Simulation summary

rubidium potassium palladium fluoride (Rb$_{2}$KPdF$_{6}$) [I4/m] | r²SCAN shifted to the HSE06 gap | absorption threshold for vertical transitions at α = 10 μm⁻¹: 3.54 eV
WO3 [P-421m], Nb on W's site, in the growth that favours it most | r²SCAN with HSE06 band edges (remark: The perfect crystal gains by a distortion that a defect or a carrier set off in another calculation, so it is probably unstable at 0 K, and these numbers are for the undistorted form) | formation energy ΔE$_{f}$ with the Fermi level at the center of the bandgap: 1.20 eV
Cr$_{4}$GaGeC$_{2}$ [P$\bar{6}$m2] | r2SCAN | Weiss constant θ: 349 K
Ag$_{2}$In$_{2}$TeSe$_{3}$ [C2], Gd dopant on an Ag site (Gd$_{\mathrm{Ag}}$) | r²SCAN+rVV10 with HSE06 band edges (remark: further charges may be stable; 4f levels left out) | charge-state transition level (1+/2+) referenced to the VBM: 0.88 eV | charge-state transition level (1+/2+) under the CBM: 0.05 eV | charge-state transition level (0/1+) referenced to the VBM: 0.92 eV | charge-state transition level (0/1+) under the CBM: 0.01 eV
KAuS [Cmcm] | r²SCAN+rVV10 | Au quadrupolar coupling constant C$_{Q}$ (absolute value): 716 MHz | highest zero-field quadrupole resonance frequency of the Au nuclei: 358 MHz
lanthanum yttrium scandium sulfide (La$_{2}$YScS$_{6}$) [P2$_{1}$/c], hole carriers | r²SCAN + spin-orbit coupling | maximum PF/τ at 900 K: 23 ×10¹⁰ W/(m K² s)
Cu2MgSiSeS3 [Cm], holes | HSE06 + spin-orbit coupling | absolute Seebeck coefficient S(T = 300 K) at doping level N = 1e+18 cm⁻³: 553 μV K⁻¹ | absolute Seebeck coefficient S(T = 300 K) at doping level N = 1e+19 cm⁻³: 359 μV K⁻¹ | absolute Seebeck coefficient S(T = 300 K) at doping level N = 1e+20 cm⁻³: 198 μV K⁻¹ | absolute Seebeck coefficient S(T = 300 K) at doping level N = 1e+21 cm⁻³: 103 μV K⁻¹
Bi$_{2}$NiGeO$_{6}$ [R3] | r²SCAN+U | 298 K rms displacement ⟨u_c²⟩^(1/2) of bismuth atoms: 0.072 Å | rms displacement of Bi perpendicular to c at 298 K: 0.083 Å | 298 K rms displacement ⟨u_c²⟩^(1/2) of nickel atoms: 0.072 Å | rms displacement of Ni perpendicular to c at 298 K: 0.070 Å | 298 K rms displacement ⟨u_c²⟩^(1/2) of germanium atoms: 0.065 Å | rms displacement of Ge perpendicular to c at 298 K: 0.063 Å
amorphous TiO2, Ni on Ti's site, mean over sites | HSE06 (remark: this method missed its lab check; a learned potential made the glass) | vertical transition level (-1 → -2) relative to the valence band maximum: 2.88 eV | vertical transition level (-1 → -2), depth below the conduction band minimum: 1.36 eV
V$_{5}$Mo$_{2}$Ir intermetallic [I4/mmm], 193Ir Mössbauer resonance | r2SCAN | Ir quadrupole splitting: -0.06 mm/s | V$_{zz}$(Ir): -0.36 ×10²¹ V/m² | asymmetry parameter of the electric field gradient at Ir: 0.00
barium gold nitride (Ba$_{5}$Au$_{2}$N$_{2}$) [C2/m] | r²SCAN+rVV10 | V$_{zz}$(Au): -11.7 ×10²¹ V/m² | asymmetry parameter of the electric field gradient at Au: 0.20 | Au quadrupolar coupling constant C$_{Q}$ (absolute value): 154 MHz | highest zero-field quadrupole resonance frequency of the Au nuclei: 77.7 MHz
Sn$_{4}$SeS$_{3}$ [Pm], hole carriers | HSE06 + spin-orbit coupling | maximum PF/τ at 900 K with a Seebeck coefficient of at least 100 μV/K in magnitude: 27 ×10¹⁰ W/(m K² s)
titanium zinc antimonide (Ti$_{6}$ZnSb) [Pm$\bar{3}$] | r2SCAN | total magnetic moment per atom: 0.14 μB/atom
scandium iron germanide (Sc$_{6}$FeGe$_{2}$) [P$\bar{6}$2m] | r2SCAN | Curie transition temperature: 380 K | mean-field critical temperature: 466 K | Weiss constant θ: 466 K | magnon bandwidth: 153 meV
SrAuZn$_{2}$Sn intermetallic [I4mm], 197Au Mössbauer resonance | r2SCAN | Au quadrupole splitting: -0.40 mm/s | V$_{zz}$(Au): -3.78 ×10²¹ V/m² | asymmetry parameter of the electric field gradient at Au: 0.00
R-3m Bi2Te3(0001) on Fd-3m Si(111) | r²SCAN+rVV10 | ideal work of separation: 0.93 J m-2 | interface dipole potential: 0.29 eV
La$_{2}$Au$_{3}$Zn$_{5}$ intermetallic [Ibam] | r2SCAN | asymmetry parameter of the electric field gradient at La: 0.06
CmBr$_{4}$ [P$\bar{1}$] | r²SCAN+rVV10 shifted to the HSE06 gap | Abbe number: 8.6
Ni3IrSi2 [Pmc21] | r2SCAN | V$_{zz}$(Ir): 1.74 ×10²¹ V/m² | asymmetry parameter of the electric field gradient at Ir: 0.95 | Ir quadrupolar coupling constant C$_{Q}$ (absolute value): 34.3 MHz | highest zero-field quadrupole resonance frequency of the Ir nuclei: 19.5 MHz
V$_{3}$Fe$_{4}$Al intermetallic [Pmmm] | r²SCAN + spin-orbit coupling | magnetocrystalline anisotropy energy per unit volume: 0.050 MJ/m³ | magnetocrystalline energy: 0.0045 meV per magnetic atom
Fe$_{2}$PdAu intermetallic [P4/mmm], 197Au Mössbauer resonance | r2SCAN | Au quadrupole splitting: 0.34 mm/s | V$_{zz}$(Au): 3.21 ×10²¹ V/m² | asymmetry parameter of the electric field gradient at Au: 0.00
cubic dysprosia, As dopant on a Dy site (As$_{\mathrm{Dy}}$), site 8a at 0 0 0, in the growth that favours it most | r²SCAN with HSE06 band edges | formation energy at the VBM for charge state +1: -0.22 eV
AgNbO(SeO$_{3}$)$_{2}$ [Cmcm] | GW (G0W0@r²SCAN) | calculated lowest direct bandgap: 3.69 eV | calculated band gap including spin-orbit coupling: 3.65 eV | calculated minimum direct band gap with spin-orbit coupling: 3.65 eV [experiment: band gap 3.12 eV (powder, 295 K, diffuse reflectance)]
PdSeO3 [P21/m], interstitial Pd, in equilibrium with the phases into which the crystal would decompose | r²SCAN+rVV10 with HSE06 band edges | formation energy at the VBM for charge state -2: 7.07 eV
BaAs2O6 [C2/c], interstitial Ba | r²SCAN with HSE06 band edges (remark: further charges may be stable) | charge-state transition level (0/2+) referenced to the VBM: 2.94 eV | charge-state transition level (0/2+) under the CBM: 2.06 eV
sodium silver mercury chloride (Na$_{2}$AgHgCl$_{5}$) [Cmc2$_{1}$] | r²SCAN+rVV10 | V$_{zz}$(Hg): -20.7 ×10²¹ V/m² | asymmetry parameter of the electric field gradient at Hg: 0.00 | Hg quadrupolar coupling constant C$_{Q}$ (absolute value): 194 MHz | highest zero-field quadrupole resonance frequency of the Hg nuclei: 97.0 MHz
Co$_{4}$Ni$_{15}$Ir intermetallic [P4/mmm] | r2SCAN | V$_{zz}$(Ir): -3.88 ×10²¹ V/m² | asymmetry parameter of the electric field gradient at Ir: 0.00 | Ir quadrupolar coupling constant C$_{Q}$ (absolute value): 76.6 MHz | highest zero-field quadrupole resonance frequency of the Ir nuclei: 38.3 MHz
Ca$_{3}$PI$_{3}$ [I4$_{1}$32], at 300 K | r²SCAN+rVV10 | 100 × τ$_{4ph}$⁻¹/τ$_{total}$⁻¹ for heat-carrying modes: 6 | tunnelling contribution as a percentage of thermal conductivity: 12
zirconium osmium germanide (ZrOsGe) [P$\bar{6}$2m] | r2SCAN | Os quadrupolar coupling constant C$_{Q}$ (absolute value): 295 MHz | highest zero-field quadrupole resonance frequency of the Os nuclei: 149 MHz
barium zirconium sulfide (Ba$_{3}$Zr$_{2}$S$_{7}$) [I4/mmm] | HSE06 + spin-orbit coupling | undoped electrical conductivity over relaxation time at 600 K: 6.8e-05 ×10¹⁸ per Ω m s | undoped electrical conductivity over relaxation time at 900 K: 0.0068 ×10¹⁸ per Ω m s
vanadium rhodium germanide (V$_{2}$RhGe) [P2$_{1}$/m] | r2SCAN | spin wave stiffness parameter D$_{sw}$: 2430 meV Å² | micromagnetic exchange constant: 8.7 pJ/m
AlCoF5 [Immm, #71] | r²SCAN+U | Al quadrupolar coupling constant C$_{Q}$ (absolute value): 2.06 MHz | highest zero-field quadrupole resonance frequency of the Al nuclei: 0.618 MHz